Computed values

We ran r2SCAN+D3(BJ) on NiO2 (P63mc) (remark: without LO-TO splitting) and found that its highest-frequency Γ mode without LO–TO splitting is 694 cm-1.
We ran DFT (r2SCAN) on gallium vanadate (I-4) (remark: without LO-TO splitting) and found that its highest-frequency Γ mode without LO–TO splitting is 990 cm-1.
We ran BEEF-vdW on MgYPdGa (F-43m) (remark: without LO-TO splitting) and found that its highest-frequency Γ mode without LO–TO splitting is 215 cm-1.
When Ga4BAs5 (R3m) (-0.5% axial strain in the [11-20] direction) is calculated with DFT (r2SCAN) (remark: without LO-TO splitting), the highest-frequency Γ mode without LO–TO splitting is 637 cm-1.
When Mg4Cu2SnGe (P-6m2) is calculated with DFT-PBEsol (remark: without LO-TO splitting), the highest-frequency Γ mode without LO–TO splitting is 282 cm-1.
When Ni2CoGa (F-43m) is calculated with DFT-PBEsol (remark: without LO-TO splitting), the highest-frequency Γ mode without LO–TO splitting is 265 cm-1.
We ran DFT-PBEsol on CsNaS (R-3m) (remark: without LO-TO splitting) and found that its highest-frequency Γ mode without LO–TO splitting is 225 cm-1.
When NaBiSe2 (R-3m) (at the lattice parameters of NaErSe2) is calculated with PET-OMat-S (machine-learned potential) (remark: without LO-TO splitting), the highest-frequency Γ mode without LO–TO splitting is 177 cm-1.
When LaIrC2 (Cmcm) is calculated with DFT-PBEsol (remark: without LO-TO splitting), the highest-frequency Γ mode without LO–TO splitting is 1292 cm-1.
When CuAl2-type Zr2Ni (+0.75% axial strain in the [110] direction) is calculated with DFT-PBEsol (remark: without LO-TO splitting), the highest-frequency Γ mode without LO–TO splitting is 227 cm-1.
When Cs2SiF6 (Fm-3m) is measured, the highest zone-centre phonon is 723 cm⁻¹ (powder, infrared absorption in Nujol mull). When cesium hexafluorosilicate (Fm-3m) is calculated with DFT-PBEsol (remark: without LO-TO splitting), the highest-frequency Γ mode without LO–TO splitting is 710 cm-1.
We ran DFT-PBEsol on KCaSb (P4/nmm) (remark: without LO-TO splitting) and found that its highest-frequency Γ mode without LO–TO splitting is 204 cm-1.